Simulation summary

monoclinic Mo3VS7Se [Cm, #8], shear strain of +3.38% between the [001] and [010] directions by LDA (remark: doubtful) -> electronic density of states near the Fermi level (within about 0.4 eV) 0.257 states/eV per atom
Mg2ScTa [Pmm2], +2% biaxial strain in the (001) plane, other dimensions held by MACE-MPA-0 (machine-learned potential) -> ΔE vs. the undeformed cell 8.043 meV atom⁻¹, average in-plane stress (σ_xx + σ_yy)/2 (tensile > 0) 2.991 GPa
trigonal In2NP [P-3m1, #164] by PET-OMAD-S (machine-learned potential) (remark: doubtful: it includes the strain energy of another functional's geometry) -> E_f 0.4 eV/atom
tetragonal ordered Cd0.5Hg0.5Te [P-4m2, #115], under uniaxial strain of +2% in the [100] direction by PW91 (remark: doubtful: the gap is so narrow that the bands may be crossed or inverted) -> calculated smallest valence-to-conduction band gap at the same k-point 0.029 eV
rhombohedral ordered AgBr0.5I0.5 [R3m, #160] by PBEsol -> lowest ω_opt(Γ) (< 0 if imaginary) 17.00 1/cm
monoclinic MnBr2 [C2/m, #12] by vdW-DF-C09 -> maximum local spin moment 4.422 μB [observed: MnBr2 (trigonal, P-3m1): ordered moment 5 μB (for Mn, 1.35 K)]
orthorhombic CaZrO3 [Pnma, #62] by LDA -> calculated bandgap energy 2.3 eV
orthorhombic NiAuSn8 [C222, #21] by PW91 -> electronic density of states near the Fermi level (within about 0.2 eV) 0.437 states/eV per atom
BaPbHfZrO6 [Pmmm] by PBEsol -> mean atomic volume 14 A^3/atom
rhombohedral CrAlC [R-3m, #166] by revTPSS -> electronic density of states near the Fermi level (within about 0.2 eV) 0.773 states/eV per atom
tetragonal Zr2FeB2 [P4/mbm, #127], shear strain of +3.6% between the [001] and [100] directions by PBE -> electronic density of states near the Fermi level (within about 0.2 eV) 0.361 states/eV per atom, spin polarization P close to the Fermi level 1.55 %, maximum local spin moment 0.487 μB, ΔE vs. the undeformed cell 8.304 meV atom⁻¹, shear stress component 5.820 GPa
monoclinic GaB3N2Sb2 [Cm, #8] by PBE+D3(BJ) -> d_avg (Sb site to first-shell neighbours) 2.420 Å
hexagonal ordered Ni2In0.5Ga0.5 [P-6m2, #187] by LDA -> E_f -0.2 eV/atom
hexagonal VMoN2 [P-6m2, #187] by PBEsol -> E_f -0.8 eV/atom
rhombohedral Ge2O3H2 [R-3, #148] by r2SCAN+D3(BJ) -> mean atomic volume 13 A^3/atom
cubic perovskite KPbBr3 [Pm-3m, #221] by r2SCAN -> electron effective mass 0.22 m_e
wurtzite InP [P63mc, #186], biaxially strained by +1% in the (0001) plane by Vashishta (force field) -> mean atomic volume 26 A^3/atom [observed: unstrained InP (F-43m): volume 25.27 Å³/atom (diffraction)]
ScAlN2 [R3m], +1.5% biaxial strain in the (10-10) plane by PW91 (remark: doubtful) -> hole effective mass (harmonic mean over directions) 2.180 m_e
orthorhombic CoNi3Ge2O8 [Pmc21, #26] by PBE+U -> E_f -1.7 eV/atom
trigonal CdMnSe2 [P3m1, #156] by HSE03 (remark: not the ground state) -> calculated bandgap energy 1.4 eV
hexagonal ordered Ta0.25Nb0.75N [P-6m2, #187], biaxially strained by +0.5% in the (10-10) plane by PBEsol -> mean atomic volume 11 A^3/atom
rhombohedral CdHgZr2S6 [R32, #155], biaxially strained by +0.8% in the (0001) plane by PET-OMAD-S (machine-learned potential) -> ΔE vs. the undeformed cell 1.101 meV atom⁻¹, average in-plane stress (σ_xx + σ_yy)/2 (tensile > 0) 1.031 GPa
trigonal In4TeSe2S [P3m1, #156] by r2SCAN+D4 -> calculated smallest valence-to-conduction band gap at the same k-point 0.628 eV
rhombohedral MoSeTe [R3m, #160], biaxially strained by -1% in the (0001) plane by PBE+D3(BJ) -> out-of-plane strain normal to (0001) 0.677 %
orthorhombic PbSrTi2O6 [Amm2, #38], same cell size and shape as BaSrTi2O6 by PBEsol -> average nearest-neighbor distance 2.014 Å, average of the 12 shortest interatomic distances from the Pb site 2.822 Å
trigonal Sr3SiSe [P3m1, #156] by GLLB-SC -> hole effective mass (harmonic mean over directions) 0.763 m_e
tetragonal KCdBi [P4/nmm, #129], same cell size and shape as KMgBi by SevenNet-0 (machine-learned potential) -> lowest ω_opt(Γ) (< 0 if imaginary) 20.69 1/cm
orthorhombic PdAuSn8 [C222, #21] by LDA (remark: doubtful: it includes the strain energy of another functional's geometry) -> E_f -0.2 eV/atom
trigonal MgZn2O3 [P3m1, #156], P3m1 configuration, 17% heteroatomic pairs by PBE+D3 -> ΔE relative to the P3m1 ordered structure (33% unlike pairs) 1.807 meV atom⁻¹
monoclinic GaIn2BP4 [Cm, #8], pressure: 4 GPa by SevenNet-l3i5 (machine-learned potential) -> mean atomic volume 20 A^3/atom
Fe4N [Pm-3m], no spin by PW91 -> electronic density of states near the Fermi level (within about 0.2 eV) 2.238 states/eV per atom, E − E_FM (reference started ferromagnetic) 426.8 meV per Fe atom
cubic Ag2CoBi [Fm-3m, #225] by PBE -> theoretical density 10.36 g/cm³, average nearest-neighbor distance 2.931 Å, lattice constant a 6.769 Å, average of the 8 shortest interatomic distances from the Bi site 2.931 Å